DFT results

BiCu₂Cl (R3m) was studied in MACE-MPA-0 (machine-learned potential), where its mean atomic volume equals 22.2 Å³ per atom.
wurtzite SiC (at a pressure of 5 GPa) was studied in DFT (PBE) (remark: without LO-TO splitting), where its top zone-centre optical mode equals 837 cm⁻¹. Experimentally, SiC (3C (zinc blende), F-43m) at ambient pressure has a highest zone-centre phonon of 797.5 cm⁻¹ (292 K, FTIR reflectance).
Zr₂SnBaO₆ (Amm2) was studied in DFT (PBE) (remark: doubtful), where its hole effective mass (harmonic mean over directions) equals 3.284 mₑ.
Within PET-OMAD-S (machine-learned potential), Cu₃ScSe₃ (R3̄) (+3% (0001) biaxial strain) is found to have a ΔE vs. the undeformed cell of 13.84 meV/atom and an avg. in-plane stress (+ = tension) of 3.963 GPa.
ReW₃S₈ (P6̄m2) was studied in PBE+D3(BJ), where its formation energy per atom equals -0.82 eV per atom.
Within PET-OMat-S (machine-learned potential), Al₆InSb₇ (R3m) is found to have a mean atomic volume of 31.1 Å³ per atom.
Within HSE06@PBE, scheelite-type ZrSiO₄ is found to have a calculated Eg of 6.30 eV. Experiment gives ZrSiO4 (amorphous) a band gap of 6.0 eV.
W₃NbSe₈ (P6̄m2) (+2% (0001) biaxial strain) was studied in LAK, where its average DOS within approximately ±0.4 eV of the Fermi level equals 0.214 states/eV per atom.
Within vdW-DF-cx, rock-salt ZrN is found to have an average DOS within approximately ±0.2 eV of the Fermi level of 0.333 states/eV per atom and a mean Fermi velocity ⟨vF⟩ of 10.19 10⁵ m/s.
Within PBE+D3(BJ), PtHfS₄ (P2/m) (-1.5% (100) biaxial strain) is found to have a mean atomic volume of 19.4 Å³ per atom.
Within DFT (PBEsol), NiVP (F4̄3m) (shear strain of +2.4% between the [001] and [110] directions) is found to have a mean nearest-neighbor separation of 2.315 Å, a smallest first-neighbour distance of nickel of 2.310 Å and a first-shell Ni bond distance (max.) of 2.348 Å.
Within vdW-DF-C09, AlRu₂Ta (P4/mmm) (remark: without LO-TO splitting) is found to have a top zone-centre optical mode of 366 cm⁻¹.
Within DFT (r2SCAN), In3Ga2P2As3 (R3m) (at 1 GPa) is found to have a (V − V0)/V0 of -1.450 %.
corundum-type In₂S₃ was studied in DFT (PBE), where its mean atomic volume equals 22.8 Å³ per atom. When it is measured, the volume is 21.83 Å³/atom (diffraction).
ordered Cd₀.₅Zn₀.₅S (P3m1) was studied in DFT (PBEsol), where its mean atomic volume equals 21.9 Å³ per atom.
Within r2SCAN+rVV10, Ti₂MnS₂Se₂ (C2/m) is found to have a density of states at the Fermi energy of 0.341 states/eV per atom, a spin polarisation in the vicinity of the Fermi level of -49.92 % and a largest atomic spin magnetic moment of 3.783 μ_B.
AgSbPCl (Pm) (at a pressure of 1.5 GPa) was studied in DFT (PBE), where its unit cell dimension a equals 3.812 Å, its unit cell dimension b equals 4.031 Å, its unit-cell parameter c equals 11.53 Å, its density ρ equals 5.626 g/cm3 and its mean nearest-neighbor separation equals 2.637 Å.
ordered Ba₀.₅Sr₀.₅ZrO₃ (Pm) was studied in DFT (PBE), where its formation energy per atom equals -3.26 eV per atom.
Within DFT-LDA, L12 Cu₃Pd (Pm3̄m) (-2% (001) biaxial strain) is found to have an average DOS within approximately ±0.2 eV of the Fermi level of 0.354 states/eV per atom, a ΔE vs. the undeformed cell of 6.642 meV/atom and an avg. in-plane stress (+ = tension) of -4.299 GPa.
Within HSE06@PBE, NbTaO₅ (Pm) (+3% (001) biaxial strain) is found to have a calculated Eg (direct) of 3.773 eV.
Within DFT (PBE), ZnMn₃N (Pm3̄m) is found to have a total magnetic moment per atom of 0.75 μB/atom.
Within DFT-LDA, ordered Ge₀.₅Si₂.₅N₄ (Pm) (under biaxial strain of -2.25% in the (100) plane, other dimensions fixed) (remark: doubtful) is found to have a ΔE vs. the undeformed cell of 20.92 meV/atom.
Within DFT (r2SCAN), Al₂PBi (R3̄m) (with the lattice vectors of Al₂PSb) is found to have a density of states at the Fermi energy of 0.356 states/eV per atom and a mean Fermi velocity ⟨vF⟩ of 9.807 10⁵ m/s.
delafossite CuEuO₂ was studied in DFT-LDA, where its total magnetic moment per atom equals 1.50 μB/atom.